Simulation summary

CsKNa2S2 in P4mm by MGGAC -> calculated bandgap energy 3.53 eV
VRuNi$_2$ in #123 by HSE -> calculated bandgap energy 0.00 eV
HfGe in #225 by LDA -> calculated bandgap energy 0.00 eV; vs lab value: HfGe (Pnma): band gap = 0 eV (metallic, no gap)
V$_4$GaSnC$_2$ in #187 by HSE12 -> calculated bandgap energy 0.00 eV
RbMg$_4$Sb$_3$ in #123, P = 2 GPa by r²SCAN -> calculated bandgap energy 0.98 eV
In2Al3GaAs4P2 in Cm, at 4 GPa by LDA -> calculated bandgap energy 0.71 eV
CaAgAsO$_4$ in #63 by HSE -> calculated bandgap energy 3.16 eV
In$_2$AlP$_2$Sb in #156 by B1WC -> calculated bandgap energy 0.97 eV
Ca2SnO4 in Pbam by HISS -> calculated bandgap energy 5.51 eV; vs lab value: band gap = 5.05 eV
Li2Cs2OIBr in I4mm by HSE -> calculated bandgap energy 3.07 eV
LaCo2Si2 in I4/mmm, on the lattice of LaOs2Si2 by HSE -> calculated bandgap energy 0.00 eV
LaIr2B2N in I4/mmm by LDA -> calculated bandgap energy 0.00 eV
C54 TiSi$_2$ in #70, (010) in-plane biaxial strain of +2%, no out-of-plane cell relaxation by HSE -> calculated bandgap energy 0.00 eV; vs lab value: unstrained TiSi2 (Fddd): band gap = 0 eV (a metal, no gap)
CsBaBr3 in R-3c, on the lattice of CsPbBr3 by B3LYP -> calculated bandgap energy 6.00 eV
NiAs-type ScTe in #194, -1% uniaxial deformation along [1-100] by HISS -> calculated bandgap energy 0.00 eV
Li2CdGeSe2Te2 in Fmm2 by SCAN -> calculated bandgap energy 0.86 eV
chalcopyrite ZnGeP2 in I-42d, +1% biaxial strain in the (110) plane, other dimensions held by rSCAN -> calculated bandgap energy 1.48 eV; vs lab value: unstrained ZnGeP2 (chalcopyrite, I-42d): band gap = 2.2 eV (298 K)
AgCd$_2$AlTe$_4$ in #121, (001) in-plane biaxial strain of +3%, no out-of-plane cell relaxation by DD-RSH-CAM -> calculated bandgap energy 1.73 eV
WCo$_3$Al$_2$ in #123, biaxial ε$_∥$ = -0.75%, (001) plane by HSE -> calculated bandgap energy 0.00 eV
InGaAl2N4 in I-42m, +2.4% biaxial strain in the (001) plane by GW (G₀W₀@r2SCAN) -> calculated bandgap energy 3.23 eV
Zr$_2$TiS$_3$Se$_3$ in #146 by r2SCAN+rVV10 -> calculated bandgap energy 0.52 eV
CdZn$_3$TeS$_3$ in #38 by HSE -> calculated bandgap energy 1.03 eV
Zn3CdTe4 in P-43m by HSE -> calculated bandgap energy 1.98 eV
KS in #187 by HSE -> calculated bandgap energy 2.51 eV